TiPt2NiSi4 (space group Pm, #6), -2% isotropic strain within the (010) plane; PBEsol; mean atomic volume 14 Å³/atom
W2Mo2SeTe7 (space group P3m1, #156); vdW-DF2 (remark: doubtful); electron effective mass 0.63 m₀
AuBiF4 (space group Cmmm, #65); GW (G₀W₀@LDA); calculated smallest valence-to-conduction band gap at the same k-point 2.521 eV
Cr2Tl (space group I4/mmm), +3% biaxial strain in the (001) plane, other dimensions held; PET-MAD-S 1.6 (machine-learned potential) (remark: without LO-TO splitting); highest phonon wavenumber at q = 0 (without LO–TO splitting) 280 cm-1
calcite-type GaBO3; LDA; bulk modulus B_0 218 GPa
Nb2O5 (space group I4/mmm, #139); r²SCAN+rVV10; mean atomic volume 19 Å³/atom [measured: Nb2O5 (C2/c): volume 11.91 Å³/atom (diffraction)]
AgCuAl2 (space group P4mm, #99), uniaxially strained by +3% along [100]; LDA; DOS within ~0.2 eV of E_F 0.369 states/eV per atom
LaLuTa2O8 (space group C2, #5), -1% isotropic strain within the (001) plane; PBE (remark: doubtful); reciprocal of the direction-averaged inverse hole effective mass 2.027 m₀
CuIn2 (space group P-3m1, #164), under an applied pressure of 4 GPa; PBEsol; unit-cell parameter a 3.235 Å; lattice constant c 6.269 Å; mass per unit volume 8.567 g/cm³; mean nearest-neighbour distance 2.660 Å; minimum distance from In to its nearest neighbors 2.660 Å; first-shell In bond distance (max.) 2.660 Å
CdZn2S3 (space group Imm2); PBE; calculated band-gap energy 1.5 eV
ZrTiN2 (space group P4/mmm, #123), uniaxially strained by -1% along [001]; LDA; DOS within ~0.2 eV of E_F 0.393 states/eV per atom; average electron speed at the Fermi level 7.706 10⁵ m/s
Ni3Pd (space group R-3m, #166); vdW-DF (remark: doubtful: it includes the strain energy of another functional's geometry); formation energy per atom 0.1 eV/atom
α-BiF3; LDA; mean atomic volume 11 Å³/atom [measured: volume 12.10 Å³/atom (295 K, diffraction)]
MoSe2, two-dimensional structure; PBE; electron affinity 3.7 eV
CoPtNi2Si4 (space group Pm); r²SCAN; formation energy per atom -0.5 eV/atom
Ga3AlN4 (space group P3m1, #156), -0.5% isotropic strain within the (0001) plane; GFN1-xTB (tight binding); total energy per atom referenced to zero strain 0.432 meV per atom; mean biaxial stress (tension positive) -1.090 GPa
Sb2Te3 (space group R-3m, #166); PBE+D3(BJ); unit-cell parameter a 4.278 Å; lattice constant c 29.79 Å; mass per unit volume 6.610 g/cm³; mean nearest-neighbour distance 3.035 Å [measured: a = 4.271, c = 30.476 Å (tetradymite-type), density 6.52 g/cm³ (rhombohedral, 298 K)]
Ca3Li3SbPAs (space group P-6, #174); MACE-MPA-0 (machine-learned potential); formation energy per atom -1.0 eV/atom
Sc5Si3 (space group P63/mcm, #193), same cell size and shape as Sc5Ge3; LDA (VWN); calculated band-gap energy 0.0 eV [measured: unstrained Sc5Si3 (P63/mcm): band gap 0 eV (metallic, no gap)]
CuAlCl4 (space group P2/m, #10), [100] axis strained by +2.4%, remaining dimensions unchanged; PBE+D4; total energy per atom referenced to zero strain 0.926 meV per atom; σ_uniaxial (tensile > 0) 0.554 GPa
LaScO3 (space group P3m1, #156); GW (G₀W₀@PBE); calculated band-gap energy 5.2 eV [measured: LaScO3 (Pnma): band gap 6.0 eV (onset of optical conductivity)]
CoTe2 (space group P63/mmc, #194); LAK (remark: doubtful: it includes the strain energy of another functional's geometry); total energy with respect to the Pnnm structure 97.32 meV per atom
CeLaSb2Te2 (space group P4mm), -1.5% uniaxial strain along [100]; PBE+D3; magnetic moment per atom 0.1 μB per atom
YScIn2Al2N6 (space group P3m1, #156), uniaxially strained by +1% along [0001]; PBEsol; electron effective mass 0.51 m₀
SnCdSe2 (space group R-3m), on the lattice of SnHgSe2; PBEsol; calculated band-gap energy 0.0 eV
Ru4GeSi3 (space group R3, #146), +0.5% isotropic strain within the (0001) plane; PBEsol; ε_⊥ (normal to the (0001) plane) -0.328 %
MgZnSeTe (space group Pmm2, #25), +1.5% isotropic strain within the (001) plane; PBEsol; mean atomic volume 28 Å³/atom
NiGe (space group Pmmn, #59); r²SCAN (remark: doubtful: it includes the strain energy of another functional's geometry); formation energy per atom -0.1 eV/atom
BaSrZrTiO6 (space group F-43m, #216), +2% biaxial strain in (001), no Poisson relaxation; PBE; total energy per atom referenced to zero strain 12.32 meV per atom; mean biaxial stress (tension positive) 6.850 GPa
InAlO3 (space group Imma, #74), under an applied pressure of 9 GPa; PET-MAD-S 1.6 (machine-learned potential); mean atomic volume 10 Å³/atom
GeSiO4 (space group F-43m, #216); r²SCAN; electron effective mass 0.50 m₀
L10 FeNi (space group P4/mmm, #123), -1% isotropic strain within the (001) plane; rSCAN; mean atomic volume 11 Å³/atom [measured: unstrained FeNi (P4/mmm): volume 11.49 Å³/atom (diffraction)]